DFT results

ZrTi₃O₈ in Cm, +3% biaxial strain in the (010) plane | PBEsol | atomic volume 13 Å3/atom
InAgO in Pma2, +1.6% uniaxial strain along [010], other dimensions held | rev-vdW-DF2 | N(E) within ~0.4 eV of E_F 0.149 states/eV per atom | energy difference ΔE with respect to the unstrained lattice 0.567 meV per atom | applied uniaxial stress (σ > 0 for tension) 0.819 GPa
TiMoCoAl in Pmmm, -1.5% biaxial strain in the (010) plane | r²SCAN+rVV10 | N(E) within ~0.2 eV of E_F 1.023 states/eV per atom | ⟨v_F⟩ 3.152 10⁵ m/s | energy difference ΔE with respect to the unstrained lattice 6.520 meV per atom | average in-plane stress (tensile positive) -5.027 GPa
NbWS3Te in Pm | PBE+D3(BJ) (remark: doubtful) | N(E) within ~0.4 eV of E_F 0.501 states/eV per atom
SiMoN₂F₄ in Amm2 | rev-vdW-DF2 | atomic volume 15 Å3/atom
CuV₃O₇ in R3̄ | r²SCAN | total magnetic moment per atom 0.2 Bohr magnetons per atom
2H-SiGe, +1.5% biaxial strain in the (0001) plane | revPBE (remark: doubtful: the gap is so narrow that the bands may be inverted) | directional harmonic mean hole mass ⟨1/m_h*⟩⁻¹ 0.156 mₑ
InAlPBi in R3m | PBE (remark: doubtful: it includes the strain energy of another functional's geometry) | formation energy per atom -0.1 eV atom⁻¹
Mo₆TlTe₈ in R3̄ | r²SCAN | N(E) within ~0.4 eV of E_F 0.373 states/eV per atom
Cd₂Pb₂S₃Se in P3m1 | rev-vdW-DF2 | formation energy per atom -0.6 eV atom⁻¹
cubic CsPbCl₃ | vdW-DF-cx | atomic volume 36 Å3/atom; vs experimental value: volume 35.22 Å³/atom (diffraction)
Co₃Ni₂Ag in P3̄m1 | rev-vdW-DF2 | atomic volume 12 Å3/atom
FeCoNi₂ in Pmm2 | SevenNet-0 (machine-learned potential) | formation energy per atom 0.0 eV atom⁻¹
Ga₂Al₂P₃As in Cm, +1.5% uniaxial strain along [001] | PBE | directional harmonic mean hole mass ⟨1/m_h*⟩⁻¹ 0.288 mₑ | energy difference ΔE with respect to the unstrained lattice 1.764 meV per atom | applied uniaxial stress (σ > 0 for tension) 1.811 GPa
Zr3SiO8 in P-43m, +2.4% uniaxial strain along [110] | rigid-ion Morse (force field) | atomic volume 11 Å3/atom
MgGeN₂ in P2₁/c | PBE | directional harmonic mean hole mass ⟨1/m_h*⟩⁻¹ 0.865 mₑ
Mn3SSe2 in C2/m, +4.5% biaxial strain in the (010) plane | HSE06 | calculated electronic band gap 2.0 eV
MoSnS4 in P-6m2 | PBE+D3(BJ) (remark: doubtful: the gap is so narrow that the bands may be crossed or inverted) | calculated minimum direct band gap 1.163 eV
MoFePt₂ in Pmmm | rSCAN (remark: doubtful: it includes the strain energy of another functional's geometry) | formation energy per atom -0.3 eV atom⁻¹
Ag5SbS4 in Cmc21, +1% biaxial strain in the (010) plane | PBEsol | atomic volume 20 Å3/atom; vs experimental value: unstrained Ag5SbS4 (Cmc21): volume 20.80 Å³/atom (diffraction)
InGaPSb in Pmm2 | PBE+D3(BJ) | atomic volume 27 Å3/atom
BiNbO₄ in Cmmm, at 12 GPa | PBEsol | d_max from O to its first coordination shell 2.018 Å | volume change -6.248 %
SnSi7 in Pm | LAK | calculated minimum direct band gap 0.611 eV
GePbC in P3m1 | MACE-MPA-0 (machine-learned potential) | atomic volume 20 Å3/atom
CdZrO₃ in Pm3̄m, on the lattice of CaZrO3 | r²SCAN | nearest-neighbor distance averaged over all atoms 2.226 Å | mean distance between the cadmium site and the 12 closest atoms 2.908 Å
Ta₂Mo₂S₇Se in P3m1, +1.5% biaxial strain in the (0001) plane, other dimensions held | LDA (remark: doubtful) | N(E) within ~0.4 eV of E_F 0.334 states/eV per atom
Mn₂PAs in Pmc2₁ | PBE | d_max from As to its first coordination shell 2.449 Å
Fe₂Si₃ in P4̄c2, +0.75% biaxial strain in the (001) plane | PBEsol | unit-cell edge length a 5.315 Å | c lattice constant 8.332 Å | mass density 5.531 g/cc | nearest-neighbor distance averaged over all atoms 2.206 Å | shortest center-to-vertex distance in the Si coordination polyhedron 2.190 Å | d_max from Si to its first coordination shell 2.440 Å
KYTiO₄ in P4/nmm | PBEsol | m_e* 0.77 mₑ
WSTe, sheet | HSE06 | calculated minimum direct band gap 0.523 eV
Tl₂BiSbTe₄ in C2/m | PET-OMat-S (machine-learned potential) | lowest zone-center optical phonon frequency (negative if imaginary) 29.42 cm⁻¹
Sc₂ZnSnO₆ in P6̄m2 | PBEsol | calculated electronic band gap 0.4 eV